Calculated properties

1. AlGa2N3 (P3m1): DFT (PBEsol) θD from the mean sound velocity 682.8 K
2. cubic strontium disilicide: r2SCAN meta-GGA θD from the mean sound velocity 371.9 K; vs experiment: Debye temperature = 380 K (polycrystal, from elastic constants, quoted from Hashimoto et al.)
3. cadmium telluride (P6_3/mmc, no. 194): MACE-MPA-0 (machine-learned potential) θD from the mean sound velocity 127.0 K; vs experiment: CdTe (phase not stated): Debye temperature = 158 K (low-temperature limit)
4. InYAl2N4 (P3m1): DFT (PBE) θD from the mean sound velocity 432.9 K
5. wurtzite GaN (P63mc): DFT-LDA θD from the mean sound velocity 631.1 K; vs experiment: Debye temperature = 600 K (wurtzite)
6. InAl2P3 (P3m1, no. 156): DFT (PBE) θD from the mean sound velocity 417.5 K
7. Cu2GaAlO4 (P2/m, no. 10): DFT (PBEsol) θD from the mean sound velocity 536.4 K
8. InGaAlP3 (P3m1, no. 156): DFT-LDA θD from the mean sound velocity 402.4 K
9. marcasite-type RuAs2 (Pnnm): r2SCAN meta-GGA θD from the mean sound velocity 488.7 K
10. Ga2In2AsSb3 (Pm, no. 6): MACE-MPA-0 (machine-learned potential) θD from the mean sound velocity 211.2 K
11. Na6ZnCd2 (C2/m, no. 12): DFT (PBE) θD from the mean sound velocity 166.3 K
12. V4CN3 (Cmmm): DFT-LDA θD from the mean sound velocity 899.2 K
13. Ga4Al2P5As (Pmm2, no. 25): GFN1-xTB (tight binding) θD from the mean sound velocity 373.4 K
14. In2AlN3 (Immm, no. 71): DFT (PBEsol) θD from the mean sound velocity 594.1 K
15. Al3PAsSb (Imm2, no. 44): PET-MAD-S 1.6 (machine-learned potential) θD from the mean sound velocity 369.2 K
16. nickel: DFT (PBEsol) θD from the mean sound velocity 520.1 K; vs experiment: Debye temperature = 375 K (coarse-grained)
17. Co (Fm-3m): DFT (PBE) θD from the mean sound velocity 496.6 K; vs experiment: Debye temperature = 410 K (cubic)
18. Ga6AsSb5 (Cm): PET-MAD-S 1.6 (machine-learned potential) θD from the mean sound velocity 260.9 K
19. VZn2Al (P4/mmm): DFT-LDA θD from the mean sound velocity 526.6 K
20. bct tin (I4/mmm, no. 139): PBE+D3(BJ) θD from the mean sound velocity 139.9 K; vs experiment: Sn (I41/amd): Debye temperature = 200 K (compiled low-temperature limit)
21. beta-Sn3N4 (P63/m): r2SCAN meta-GGA θD from the mean sound velocity 335.6 K
22. In5PAs3Sb (Cm): PET-MAD-S 1.6 (machine-learned potential) θD from the mean sound velocity 231.2 K
23. AlB2-type magnesium diboride (P6/mmm, no. 191): r2SCAN meta-GGA θD from the mean sound velocity 1076 K; vs experiment: Debye temperature = 900 K (calorimetric, specific heat)
24. TaNbN2 (Imm2, no. 44): DFT (PBE) θD from the mean sound velocity 684.8 K, mh* (harmonic average over directions) 0.176 mₑ
25. Ge5Si (P-3m1, no. 164): DFT (PBEsol) θD from the mean sound velocity 384.0 K
26. HfZr2O6 (Immm): DFT (PBE) θD from the mean sound velocity 557.3 K
27. GeSi4C5 (Imm2, no. 44): PET-MAD-S 1.6 (machine-learned potential) θD from the mean sound velocity 995.6 K
28. scandium tantalate (P2/c, no. 13), on the lattice of DyTaO4: DFT (PBEsol) θD from the mean sound velocity 399.3 K
29. Ga4As3Sb (Amm2, no. 38): GFN1-xTB (tight binding) θD from the mean sound velocity 257.1 K
30. In6P3AsSb2 (Pm, no. 6): SevenNet-0 (machine-learned potential) θD from the mean sound velocity 188.1 K
31. CrB-type zirconium monosilicide: SevenNet-l3i5 (machine-learned potential) θD from the mean sound velocity 425.0 K
32. CSi7 (P-4m2, no. 115): DFT (PBEsol) θD from the mean sound velocity 654.1 K